Computed values

RuCu₂Al in F4̄3m, no. 216
functional: AM05
remark: doubtful: it includes the strain energy of another functional's geometry
energy of formation: -0.14 eV per atom

CaCl₂ (calcium chloride) in Fm3̄m, no. 225
functional: r2SCAN
energy of formation: -2.68 eV per atom
expt.: CaCl2 (Pnnm): formation enthalpy -795.7 kJ/mol, or -2.749 eV/atom (298 K, experimental value from the JANAF tables)

LiGa2Ge in Fm-3m
functional: PET-MAD-S 1.6 (machine-learned potential)
energy of formation: 0.04 eV per atom

KLaTe₂ in R3̄m, no. 166
functional: PBEsol
energy of formation: -1.45 eV per atom

B₃N₂P in Imm2, no. 44
functional: r2SCAN
energy of formation: -0.60 eV per atom

HfZr2N3 in P-3m1
functional: r2SCAN
energy of formation: -1.93 eV per atom

TiWMoAl in F4̄3m, no. 216
functional: r2SCAN
energy of formation: -0.16 eV per atom

LiIrIn₂ in Fm3̄m, no. 225
functional: LDA
energy of formation: -0.36 eV per atom

ordered In₀.₂₅Ga₀.₅Al₀.₂₅P in P4̄2m, no. 111
functional: PBEsol
energy of formation: -0.38 eV per atom

LaZn₅ in P6/mmm, no. 191
functional: r2SCAN
energy of formation: -0.34 eV per atom
expt.: formation enthalpy -188.4 kJ/mol, or -0.3254 eV/atom (powder, 298 K, solution calorimetry in liquid tin)

B2 cobalt aluminide
functional: PBE
energy of formation: -0.61 eV per atom
expt.: formation enthalpy -110 kJ/mol (thermochemical measurement)

TaAl in P4/mmm
functional: PBE
energy of formation: -0.23 eV per atom
expt.: TaAl (phase not stated): formation enthalpy -19.2 kcal/mol (298 K)